Simulation summary

CsRbSe (F4̄3m); r2SCAN meta-GGA; atomic volume: 47.1 Å³ per atom
PW (P6₃/mmc), wurtzite starting geometry; DFT (PBEsol); atomic volume: 17.4 Å³ per atom [expt.: PW (Pnma): volume = 14.39 Å³/atom (diffraction)]
BFSe (Amm2); HSE06+D3; atomic volume: 20.9 Å³ per atom
HfSn3S3Se5 (P3m1); DFT-LDA; atomic volume: 23.4 Å³ per atom
BiNa₂SeTe₃Y (Pm), (010)-plane biaxial strain: -2%; DFT (PBEsol); atomic volume: 29.2 Å³ per atom
SrRuO3 (I4/mcm), +1% biaxial strain in the (110) plane; HSE06 hybrid DFT; atomic volume: 12.1 Å³ per atom [expt.: unstrained SrRuO3 (Pnma): volume = 12.08 Å³/atom (diffraction)]
RuNiAl2 (Fm-3m); r2SCAN meta-GGA; atomic volume: 12.5 Å³ per atom
AsCdNTh (R3̄m), uniaxial [112̄0] strain of -0.75%; SevenNet-0+D3(BJ) (machine-learned potential); atomic volume: 20.4 Å³ per atom
BaZn (Cmcm); MACE-MPA-0 (machine-learned potential) (remark: doubtful: it relaxed to a cell whose proportions differ from the given one's by over 8%); atomic volume: 35.8 Å³ per atom
Cd₃GeN (Pm3̄m); WC; atomic volume: 18.8 Å³ per atom
CoGa (P2₁3); r²SCAN+rVV10; atomic volume: 12.1 Å³ per atom [expt.: CoGa (Pm-3m): volume = 11.92 Å³/atom (diffraction)]
PbS₂ (Pnnm); MS1; atomic volume: 28.6 Å³ per atom